L10-ordered MnGa was studied in DFT-PBEsol, where its net magnetic moment μ equals 1.20 μB/atom.
Within DFT (LDA), the (110) surface of Fe2PtPd (Pmmm) (6.5 Å slab) is found to have a net magnetic moment μ of 1.70 μB/atom.
Within optB88-vdW, the (100) surface of Co4Pt2Ni (C2/m) (4.2 Å slab) is found to have a net magnetic moment μ of 1.30 μB/atom.
Within DFT-PBEsol, EuAl2Ga2 (I4/mmm) is found to have a net magnetic moment μ of 1.40 μB/atom. Experiment gives it a saturation moment per atom of 1.4 μB (tetragonal ordered BaAl4-type, Al on 4d and Ga on 4e, single crystal, 1.8 K, magnetisation isotherms up to 7 T).
Within DFT (r2SCAN), EuAg2Au3 (P6/mmm) is found to have a net magnetic moment μ of 1.19 μB/atom.
Within WC, a (0001) surface slab of VSi2 (thickness t ≈ 10 Å) is found to have a net magnetic moment μ of 0.16 μB/atom.
Within DFT-PBE, MnCoS2 (R-3m) is found to have a net magnetic moment μ of 1.43 μB/atom.
PtNi4 (C2/m) was studied in RPBE, where its net magnetic moment μ equals 0.60 μB/atom.
Within DFT-PBEsol, Mn2FeCo3P3 (Amm2) is found to have a net magnetic moment μ of 0.88 μB/atom.
Within DFT-PBEsol, the (0001) surface of Mn3Fe4 (R-3m) (11.2 Å film) (remark: doubtful) is found to have a net magnetic moment μ of 1.01 μB/atom.
Within DFT-PBEsol, Fe3Co4Ni (Amm2) is found to have a net magnetic moment μ of 1.78 μB/atom.
Within DFT (LDA), a 2D slab of O1-CoO2 (P-3m1) (4L) is found to have a net magnetic moment μ of 0.26 μB/atom.
The (110) surface of FeCo3 (Pmmm) (8.0 Å film) was studied in DFT-PBEsol, where its net magnetic moment μ equals 1.87 μB/atom.
Within WC, the (110) surface of CoFe (Cmme) (9.1 Å slab) is found to have a net magnetic moment μ of 2.16 μB/atom.
Within DFT-PBEsol, a 2D slab of CoCl2 is found to have a net magnetic moment μ of 1.00 μB/atom.
The (010) surface of CoPd2Ni3 (Amm2) (5.6 Å film) was studied in DFT-PBE, where its net magnetic moment μ equals 0.80 μB/atom.